First-principles data

formula, symmetry, system, functional, remark, result, measured
Pt3Ni3P2, P-4m2, -, vdW-DF-C09, -, density of states within about 0.2 eV of the Fermi level 0.960 states/eV per atom, -
K3NaCr2O8, P-3m1, -, DFT-PBEsol, without LO-TO splitting, highest zone-center phonon frequency 986 cm⁻¹, "highest zone-centre phonon 943.5 cm⁻¹ (powder, 297 K, infrared absorption)"
RbLiTa₂O₆, "Fm3̄m, cubic", -, DFT (LDA), -, computed smallest direct gap 2.114 eV, -
PbTiO2S, P4/mmm, -, MACE-MPA-0+D3(BJ) (machine-learned potential), -, volume 15.2 Å³ per atom, -
InN, -, at 3 GPa, DFT-r2SCAN, -, volume 15.3 Å³ per atom, InN (P63mc) at ambient pressure: volume 15.39 Å³/atom (diffraction)
TaWS₂Se₂, "P3m1, trigonal", +1.5% biaxial strain in the (0001) plane, rVV10, -, computed band gap 0.00 eV, -
VCo₂Pd, "R3̄m, rhombohedral", -, DFT-PBE, -, net magnetic moment 0.22 μB per atom, -
MgZn2-type ScRu₂, -, -, DFT-r2SCAN, -, volume 16.2 Å³ per atom, -
HfTiCl₈, "P2, monoclinic", +3% uniaxial strain along [001], PBE+D3(BJ), -, lowest optical phonon at the zone centre (negative if imaginary) 35.13 cm⁻¹; mean electronic relative permittivity 3.484, -
TiOHCl, "Pmm2, orthorhombic", -, SevenNet-0 (machine-learned potential), -, volume 13.2 Å³ per atom, -
ScTaO4, Pnc2, -, MACE-MPA-0 (machine-learned potential), -, shear modulus (Hill average) 70.26 GPa; Young's modulus (Hill average) 184.0 GPa, -
WHfS2Te2, P-6m2, -, DFT (LDA), doubtful: it includes the strain energy of another functional's geometry, formation energy -0.68 eV per atom, -
Al₄TeSeS₂, "Fmm2, orthorhombic", -, DFT-PBE, -, formation energy -0.47 eV per atom, -
Cs₂Pd₂PtS₄, "Fmmm, orthorhombic", -, SCAN, doubtful: it includes the strain energy of another functional's geometry, formation energy -0.93 eV per atom, -
Zr₄Si₃Ge, "P2/m, monoclinic", -, DFT-PBE, -, volume 18.6 Å³ per atom, -
In₂GaP₃, "Imm2, orthorhombic", -2.4% uniaxial strain along [001], DFT-r2SCAN, without LO-TO splitting, highest zone-center phonon frequency 368 cm⁻¹, -